DFT results

- 2H-tungsten disulfide (#194), atomically thin sheet, N = 2 layers: HSE06@PBE VBM depth below vacuum 5.56 eV [experiment: WS2 (R3m): ionisation energy 5.74 eV (film, 1 layer)]
- (0 1 0) AlGa3N4 surface (#8), 6.4 Å thick film: HSE06@PBE VBM depth below vacuum 6.76 eV